PBE predicts that titanium (Fm-3m, no. 225) has an elastic constant C44 of 59.64 GPa, a Poisson's ratio (Hill average) of 0.348, a longitudinal speed of sound in a polycrystal of 5.892 km/s, a transverse speed of sound in a polycrystal of 2.845 km/s and an elastic Debye temperature of 368.1 K. Experimentally, Ti (P63/mmc) has a Poisson's ratio of 0.321 (isotropic) and a transverse speed of sound of 3.12 km/s (at room temperature). Experimentally, Ti (hcp, P63/mmc) has a longitudinal speed of sound of 6021 m/s (polycrystal). Experimentally, Ti (α, P63/mmc) has a Debye temperature of 420 K (calorimetric).
PBE gives Hf2Zr2NbN5 (I4/mmm, no. 139) (at 5 GPa) a density of states within about 0.2 eV of the Fermi level of 0.305 states/eV per atom.
PET-MAD-S 1.6 (machine-learned potential) predicts that ordered In0.5Ga0.5Te (I222, no. 23) (+2.4% biaxial strain parallel to (001)) has an energy relative to the unstrained cell of 4.894 meV/atom and a mean in-plane stress, positive in tension of 1.023 GPa.
PET-OMat-S (machine-learned potential) gives MnPtAgGe (F-43m, no. 216) a formation energy of -0.08 eV per atom.